DFT results

| Compound | Space group | Case | Theory | Calculated VBM–CBM gap [eV] | measured |
|---|---|---|---|---|---|
| In2N5Sc3 | #139 | - | revPBE | 0.48 | - |
| cubic perovskite O3PbSn | - | under 5 GPa pressure | HSEsol | 3.38 | O3PbSn (Fd-3m) at ambient pressure: band gap = 2.8 eV (powder, UV-vis diffuse reflectance) |
| HfO4Zr | #115 | +1.2% strain applied along the [001] axis | HSE06@PBE | 6.35 | - |
| Ba4Hf5O15Pb | #123 | - | mBJ | 4.56 | - |
| HfO2 | #141 | - | HSE06@PBE | 6.09 | HfO2 (amorphous): band gap = 5.7 eV (electron energy loss spectroscopy) |
| LiO6RbTa2 | #225 | under 5 GPa pressure | HSE06@PBE | 4.04 | - |
| Pb2SeTe | #166 | - | PBEsol0 | 1.53 | PbSe0.5Te0.5 (alloy, Fm-3m): band gap = 0.3 eV (300 K, optical gap) |
| ThCr2Si2-type Co2LaP2 | - | - | vdW-DF-C09 | 0.00 | band gap = 0 eV (a metal, no gap) |
| GaSTeTl | #69 | under 1 GPa pressure | MS2 | 0.00 | - |
| Ag3Sb | #59 | - | GGA-PBE | 0.00 | Ag3Sb (phase not stated): band gap = 0 eV (metallic, no gap) |
| BaGeO6Zr2 | #25 | - | GGA-PBEsol | 3.10 | - |
| GaIn3O6 | #146 | - | HSE06@PBE | 2.62 | - |